Na2Sr3CeS6 (C2/m, no. 12) / r²SCAN+rVV10 / cell volume per atom: 25 Å³/atom
SrCa2Zn2 (Cmmm, no. 65) / r2SCAN / cell volume per atom: 32 Å³/atom
MgCoO2 (P21/m, no. 11) / r²SCAN+U / cell volume per atom: 9 Å³/atom
La4MgGa2 (R-3m, no. 166) / r2SCAN / cell volume per atom: 30 Å³/atom
Sc3Ta2C4 (C2/m) / r2SCAN / cell volume per atom: 13 Å³/atom
Sr4Zn3 (R-3m, no. 166) / r2SCAN / cell volume per atom: 34 Å³/atom
BaPdSnBi (Cmcm, no. 63) / r²SCAN+rVV10 / cell volume per atom: 29 Å³/atom
Sm2Ir3Ge5 (Ibam, no. 72) / r2SCAN / cell volume per atom: 18 Å³/atom
Ba2PtSi (Amm2) / r2SCAN / cell volume per atom: 31 Å³/atom
Zr3Cu4Ge4 (Immm, no. 71) / r2SCAN / cell volume per atom: 16 Å³/atom
MnPd7P2 (I4/mmm, no. 139) / r2SCAN / cell volume per atom: 15 Å³/atom
Zr2WAl3 (R-3m, no. 166) / r2SCAN / cell volume per atom: 18 Å³/atom
MgV2O4 (P1, no. 1) / r²SCAN+U / cell volume per atom: 11 Å³/atom [measured: MgV2O4 (Fd-3m): volume 10.66 Å³/atom (diffraction)]
Rb4HoTm3Se8 (R-3m, no. 166) / r²SCAN+rVV10 / cell volume per atom: 29 Å³/atom
LaPdAu2 (Pmmn, no. 59) / r2SCAN / cell volume per atom: 21 Å³/atom
La2MgPd4P3 (P-4m2) / r2SCAN / cell volume per atom: 18 Å³/atom
Y2SnGe2 (Cmmm, no. 65) / r2SCAN / cell volume per atom: 24 Å³/atom
Cs2EuI2Cl2 (I4/mmm, no. 139) / r²SCAN+rVV10 / cell volume per atom: 42 Å³/atom
Ba4PdAg3 (Pmm2) / r2SCAN / cell volume per atom: 35 Å³/atom
LiU2PuS4 (P2/m, no. 10) / r2SCAN / cell volume per atom: 22 Å³/atom
CoGa2TeO6 (C2/c, no. 15) / r²SCAN+U / cell volume per atom: 12 Å³/atom
Ba8Au5F (I-4, no. 82) / r2SCAN / cell volume per atom: 42 Å³/atom
Mn2GaN (C2/m, no. 12) / r2SCAN / cell volume per atom: 12 Å³/atom
RbTl2CrCl6 (P21/c, no. 14) / r²SCAN+U+rVV10 / cell volume per atom: 28 Å³/atom
RhAuBi4 (C2/c) / r²SCAN+rVV10 / cell volume per atom: 26 Å³/atom
CaCo2SiAs (I4mm, no. 107) / r2SCAN / cell volume per atom: 15 Å³/atom
AsTeO5 (C2/c, no. 15) / r2SCAN / cell volume per atom: 15 Å³/atom
PrCuAl (P-62m, no. 189) / r2SCAN / cell volume per atom: 21 Å³/atom
Cs3Ba2PuO6 (C2/m, no. 12) / r²SCAN+U / cell volume per atom: 22 Å³/atom
Ti3Pd4Sb4 (Pm) / r2SCAN / cell volume per atom: 19 Å³/atom
Ti4CuAu3 (P4mm, no. 99) / r2SCAN / cell volume per atom: 16 Å³/atom
MgTaPt2 (Pmm2, no. 25) / r2SCAN / cell volume per atom: 16 Å³/atom